Crystal  Symmetry  Case  Theory  Remark  Calculated widest gap near the Fermi level [eV]  Calculated gap between filled and empty levels [eV]  measured
gamma-Ba4Ta2O9  P63/m, #176  Ta-site Re, 1-in-4 replacement  rMS-RPBEl  -  2.454  0.000  -
NaCd2GaO4  I-42m, #121  -  DFT-HSE06  -  2.456  2.456  -
kesterite-type Cu2ZnSnS4  -  Sn-site B, 1-in-4 replacement  DFT-PBEsol  -  0.419  0.000  -
AgCNS  C2/c  -  DSH  -  4.424  4.424  AgCNS (C2/c): band gap = 3.4 eV (powder, nanostructure, diffuse reflectance)
Ag2H2OFI  P21  Br substituting for F, 1 in 4  DFT-HSE06  -  2.612  2.612  -
PbSn5Se6  C2/m, #12  neutral Ar at an interstitial site, periodic cell with 36 atoms  DFT-HSE06  doubtful: the cells may differ in a second way, such as a distortion that only some of them made, so their differences needn't come from the stated change  0.402  0.402  -
La2Y3LuO9  P3m1, #156  neutral La monovacancy (site 1 of 2), periodic cell with 45 atoms  DFT-PBEsol  -  3.772  0.000  -
CsH5P2O8  P-1, #2  neutral O monovacancy (site 7 of 8), periodic cell with 32 atoms  DFT-HSE06  -  7.555  7.555  -